Simulation summary

Q: What does PET-OMat-S (machine-learned potential) give for Cs2NaCoC6N6 in Fm-3m (remark: without LO-TO splitting)?
A: The highest zone-center phonon is 2200 cm⁻¹.

Q: What does HSE give for AgTl5 in I4/mcm?
A: The formation energy is 0.1 eV per atom.

Task: estimate the PET-MAD-S 1.6 (machine-learned potential) result for ordered Ga0.5Al0.375In0.125As0.75Sb0.25 in Cm, no. 8 (+1.2% strain applied along the [100] axis).
Answer: volume 25 Å³ per atom

Q: What does HSE give for TaAg3 in P-6m2?
A: The elastic Debye temperature is 236.9 K.

Q: What does HSE give for Cd2SnPbP3As in P1 (on the lattice of Cd2SnPbP3Sb)?
A: The theoretical band gap is 0.2 eV.

Task: estimate the r²SCAN result for PbZnTe2 in R-3m, no. 166 (under 1.5 GPa pressure).
Answer: lattice constant a 4.252 Å, lattice constant c 21.45 Å, density 7.829 g/cm³ and mean distance to the nearest neighbour 2.966 Å

Task: estimate the r²SCAN result for AgCu in P4/mmm, no. 123.
Answer: elastic Debye temperature 271.3 K

Task: estimate the PET-OMat-S (machine-learned potential) result for ordered Rb0.5Li0.5AgSe in C2/m, no. 12.
Answer: shear modulus (Hill average) 5.93 GPa, Young's modulus (Hill average) 14.84 GPa, Poisson's ratio (Hill average) 0.252, longitudinal speed of sound in a polycrystal 2.157 km/s, transverse speed of sound in a polycrystal 1.242 km/s and elastic Debye temperature 127.3 K

Task: estimate the GGA-PBEsol result for Hg3Be2S5 in R3m, no. 160 (-2% strain applied along the [0001] axis) (remark: doubtful: the gap is so narrow that the bands may be inverted).
Answer: hole mass (harmonic mean over directions) 0.165 m_e

Task: estimate the HSE result for Zn4MnSe4Te in I-4, no. 82 (fixed Cd4MnSe4Te cell).
Answer: magnetic moment 0.5 μB per atom

Q: What does HSE give for Ti3Au3Zn3Al2Ga in P-1, no. 2 (P-1 site ordering, fraction of unlike pairs = 44%)?
A: The density of states within about 0.4 eV of the Fermi level is 0.441 states/eV per atom.

Q: What does HSE give for MnGa4 in Im-3m (-1% biaxial strain in the (110) plane) (remark: not the ground state)?
A: The theoretical band gap is 0.0 eV.
When unstrained MnGa4 (Im-3m) is measured, the band gap is 0 eV (a metal, no gap).